First-principles data

1. cubic Ba₂NiWO₆ [Fm3̄m]: DFT (r2SCAN) mean atomic volume 13.1 A^3/atom [measured: volume 13.11 Å³/atom (diffraction)]
2. orthorhombic RaSbO₂Br [Cmcm]: r²SCAN+rVV10 mean atomic volume 23.2 A^3/atom
3. monoclinic Ra₈Sb₄O₁₇ [Cm]: DFT (r2SCAN) mean atomic volume 18.3 A^3/atom
4. rhombohedral Ca₂NiSi [R3m]: DFT (r2SCAN) mean atomic volume 26.4 A^3/atom